Computed values

Task: estimate the r2SCAN result for orthorhombic Ca₃Pd₁₅Ag₂ intermetallic [Cmmm, No. 65].
Answer: mean atomic volume 16 Å^3/atom

Task: estimate the r2SCAN result for the (112) facet of tetragonal Hf₃GeO₈ [I-42m, No. 121].
Answer: surface formation energy 1.6 J/m²

Task: estimate the r2SCAN result for orthorhombic tungsten boride (W₂B₃) [Pnma, No. 62].
Answer: compression modulus 344 GPa

Task: estimate the r²SCAN+rVV10 result for the (001) surface of Pb15MoS16 [I4/mmm].
Answer: surface formation energy 0.4 J/m²

Q: What does HSE06, as a correction to r²SCAN+rVV10 give for the (102) facet of tetragonal zinc tungsten oxide (Zn₃WO₆) [P-42₁m, No. 113]?
A: The IP (HSE06) is 8.05 eV and the E_vac − E_CBM (HSE06, most stable face) is 4.46 eV.

Q: What does r²SCAN+rVV10 give for the (0001) facet of trigonal Y₄O₄NF [P-3m1, No. 164]?
A: The surface formation energy is 0.6 J/m².

Task: estimate the r2SCAN result for Ni3Ta7O20 [Cmm2].
Answer: formation enthalpy -2.7 eV atom⁻¹

Task: estimate the r2SCAN result for orthorhombic Fe₂W₄O₁₁Te₂ [Cmmm, No. 65].
Answer: magnetic moment per atom 0.0 μ_B/atom

Task: estimate the r2SCAN result for the (001) facet of tetragonal CaB₂C₂ [P4/mbm, No. 127].
Answer: surface formation energy 1.3 J/m²

In experiments on Ba2TiO4 (P21/c), the volume is 17.61 Å³/atom (diffraction).
Task: estimate the HSE06 result for Ba2TiO4 [P21/c].
Answer: mean atomic volume 18 Å^3/atom

Q: What does r2SCAN give for tetragonal MoIr₅Pt₃ intermetallic [P4₂/mcm, No. 132]?
A: The magnetic moment per atom is 0.0 μ_B/atom.

Task: estimate the HSE06 result for CaY2S2F4 [I4/mmm].
Answer: computed min. direct gap 2.70 eV

Task: estimate the r2SCAN result for BaSr2AgCdS3F3 [P-4m2].
Answer: computed min. direct gap 1.88 eV

As measured, Ta2Te3 (C2/m) has a volume of 25.83 Å³/atom (diffraction).
Task: estimate the optB86b-vdW result for monoclinic tantalum telluride (Ta₂Te₃) [C2/m, No. 12].
Answer: mean atomic volume 26 Å^3/atom

Q: What does r2SCAN give for monoclinic BeThSiO₅ [P2₁/c, No. 14]?
A: The compression modulus is 165 GPa.

Task: estimate the r2SCAN result for ThAgZn [P63/mmc].
Answer: formation enthalpy -0.2 eV atom⁻¹

Q: What does r²SCAN+rVV10 give for the (112) surface of (CO2)(TeF6) [Cmmm]?
A: The surface formation energy is 0.1 J/m².

Task: estimate the r2SCAN result for monoclinic BeAl₂SiN₄ [Pc, No. 7].
Answer: mean atomic volume 9 Å^3/atom

Task: estimate the r2SCAN result for tetragonal BaLa₅AlSiN₂ [P4/mmm, No. 123].
Answer: mean atomic volume 27 Å^3/atom

Q: What does r²SCAN+rVV10 give for rhombohedral lanthanum yttrium oxide (LaY₂O₄) [R-3m, No. 166] (remark: the magnetic order is undecided)?
A: The magnetic moment per atom is 0.1 μ_B/atom.

Task: estimate the r2SCAN result for NdHoB2N4 [R32] (remark: 4f moments left out).
Answer: magnetic moment per atom 0.0 μ_B/atom

Q: What does PBEsol give for trigonal BaSe₃S₄ [P3, No. 143]?
A: The theoretical density is 3.90 g/cm3 and the E_hull (compound itself excluded from the hull) is 69 meV atom⁻¹.

Task: estimate the r²SCAN+rVV10 result for monoclinic aluminum iridium chloride (AlIrCl₆) [C2, No. 5].
Answer: mean atomic volume 22 Å^3/atom

Task: estimate the HSE06 result for triclinic hafnium titanium tungsten oxide (Hf₃Ti₁₂WO₃₂) [P1, No. 1].
Answer: magnetic moment per atom 0.0 μ_B/atom

Q: What does r2SCAN give for orthorhombic ordered Os₂Ge₀.₅Si₂.₅ [P2₁2₁2, No. 18]?
A: The theoretical density is 11.35 g/cm3, the E_hull (compound itself excluded from the hull) is 19 meV atom⁻¹ and the cohesive energy is 6.30 eV atom⁻¹.

Task: estimate the r²SCAN+rVV10 result for ε-molybdenum(VI) oxide.
Answer: compression modulus 61 GPa

Task: estimate the r2SCAN result for tetragonal scandium nickel aluminum germanide (Sc₂NiAl₄Ge₂) [I4/mmm, No. 139].
Answer: computed Eg 0.0 eV

Task: estimate the vdW-DF3-opt2 result for monoclinic RbPb₂I₄Br [P2₁/c, No. 14].
Answer: mean atomic volume 37 Å^3/atom

Task: estimate the r2SCAN result for RbBa4Nb13O22 [I4mm].
Answer: formation enthalpy -2.7 eV atom⁻¹

Q: What does r²SCANh give for Ga11Al12Ge2As23 [P3m1]?
A: The formation enthalpy is -0.5 eV atom⁻¹.

Q: What does HSE06 give for monoclinic sodium titanium selenide (NaTiSe₄) [P2₁/c, No. 14]?
A: The computed Eg is 1.7 eV.

Q: What does the study of adsorption in HSE06+D4 (starting from r²SCAN's structures) give for the (01-11) surface of NiPdAl3 [P3m1]?
A: The CO adsorption energy (HSE06+D4) is -1.59 eV.